Calculated properties

Task: estimate the PBE0 result for tetragonal Ba2 O6 Ti1 Zr1 [P4/mmm, tetragonal] (-1.5% strain applied along the [110] axis).
Answer: theoretical band gap 4.02 eV
In the lab, unstrained Ba2 O6 Ti1 Zr1 (alloy, Pm-3m) shows a band gap of 3.3 eV (diffuse reflectance).

Q: What does PBEsol give for monoclinic Nb1 O8 Ta1 Ti2 [Pm, monoclinic] ((100) biaxial strain, ε_∥ = +2.4%, ε_⊥ = 0)?
A: The theoretical band gap is 0.00 eV.

Q: What does PBEsol give for CoAgCu6 [P4/mmm] (-1% biaxial strain in the (001) plane)?
A: The theoretical band gap is 0.00 eV.

Task: estimate the GFN1-xTB (tight binding) result for TiO2-II (uniaxial ε_[010] = -3%, ε_⊥ = 0).
Answer: theoretical band gap 2.00 eV
Experiment gives TiO2 (Pbcn) a band gap of 3.18 eV (powder, nanostructure, valence-loss EELS and UV-VIS diffuse reflectance).

Task: estimate the HSE06@PBE result for 8H-ZnS (-0.75% strain applied along the [0001] axis).
Answer: theoretical band gap 3.18 eV
Experiment gives unstrained ZnS (8H, P63mc) a band gap of 3.83 eV.

Task: estimate the PBE result for cuprokalininite (CuCr2S4).
Answer: theoretical band gap 0.00 eV
Experiment gives it a band gap of 0 eV (spinel, metallic, no gap).

Q: What does GW (G0W0@LDA) give for tetragonal O2 Zr1 [P42/nmc, tetragonal] ((001) biaxial strain, ε_∥ = +3.6%, ε_⊥ = 0)?
A: The theoretical band gap is 5.02 eV.
As measured, unstrained O2 Zr1 (tetragonal, P42/nmc) has a band gap of 5.8 eV.

Q: What does PBE give for MgAlCH [P4/mmm] (+0.75% uniaxial strain along [110])?
A: The theoretical band gap is 0.00 eV.

Task: estimate the LDA result for B2 RuAl [Pm-3m] (+1% biaxial strain in the (001) plane).
Answer: theoretical band gap 0.00 eV
As measured, unstrained RuAl (Pm-3m) has a band gap of 0 eV (metallic, no gap).

Task: estimate the HSE06@PBE result for cubic Ga4 Mg1 O8 Zn1 [F-43m, cubic].
Answer: theoretical band gap 4.64 eV
Experimentally, Ga4 Mg1 O8 Zn1 (alloy, Fd-3m) has a band gap of 4.75 eV (optical absorption).

Q: What does PBE give for orthorhombic Cr5 Fe7 Y1 [Imm2, orthorhombic] (remark: doubtful)?
A: The theoretical band gap is 0.00 eV.

Q: What does LAK give for rhombohedral ordered Na0.5Li0.5Cl [R-3m, rhombohedral]?
A: The theoretical band gap is 6.74 eV.